First-principles data

According to SevenNet-0 (machine-learned potential), Ge$_5$Si$_4$C$_3$ in Pm has a volume of 16.8 Å³/atom. According to SevenNet-l3i5 (machine-learned potential), Ti5Mo2 in I4/mmm (remark: doubtful: it relaxed to a cell whose proportions differ from the given one's by over 8%) has a volume of 16.8 Å³/atom. At the r2SCAN level, VMnCoPt in Pmmm (remark: doubtful) shows a volume of 13.4 Å³/atom. According to EAM (force field), Pd$_2$Pt$_2$Cu in Cmcm has a volume of 14.0 Å³/atom. According to PBEsol, Al₂Pd₅U in I4/mmm has a volume of 15.6 Å³/atom. Experiment gives unstrained CuS2C2O6F6 (P-1) a volume of 13.02 Å³/atom (diffraction). According to SevenNet-0+D3(BJ) (machine-learned potential), CuS$_2$C$_2$O$_6$F$_6$ in P$\bar{1}$ ([010] axis strained uniaxially by -1.5%) has a volume of 12.6 Å³/atom. Experimentally, unstrained VCo3 (P6/mmm) has a volume of 11.21 Å³/atom (diffraction). According to MEAM (force field), VCo$_3$ in P6$_3$/mmc (biaxially strained by -1.5% in the (0001) plane) has a volume of 11.0 Å³/atom. According to GFN1-xTB (tight binding), In$_3$GaN$_3$Sb in P3m1 (remark: doubtful: this method may have relaxed the cell to another structure than the given one) has a volume of 17.2 Å³/atom. Measurements on unstrained NpCuPO (P4/nmm) find a volume of 14.57 Å³/atom (100 K, diffraction). At the PBEsol level, NpCuPO in P4/nmm ([001] axis strained uniaxially by +1.6%) shows a volume of 14.0 Å³/atom. At the PBEsol level, Rb$_2$K$_2$AgAuP$_2$ in Pm (biaxially strained by +1.5% in the (010) plane) shows a volume of 29.3 Å³/atom. In the lab, C2H4O2SSe (Pc) at ambient pressure shows a volume of 11.87 Å³/atom (173 K, diffraction). According to HSE06+D3(BJ), C$_2$H$_4$O$_2$SSe in Pc (P = 6 GPa) has a volume of 9.4 Å³/atom. According to HSE06, Sc$_8$Si in I4/mmm has a volume of 23.1 Å³/atom. At the r2SCAN level, Ca2Lu2O5 in P4/mmm shows a volume of 15.1 Å³/atom. When C6F4I2 (P21/c) is measured, the volume is 17.39 Å³/atom (180 K, diffraction). According to r²SCAN+D3(BJ)-ATM, C6F4I2 in P21/c has a volume of 17.7 Å³/atom. At the MACE-MPA-0 (machine-learned potential) level, LaMnTiSi$_2$ in I$\bar{4}$m2 shows a volume of 18.6 Å³/atom. According to r2SCAN, Fe3AlSiGe in P4/mmm has a volume of 11.0 Å³/atom.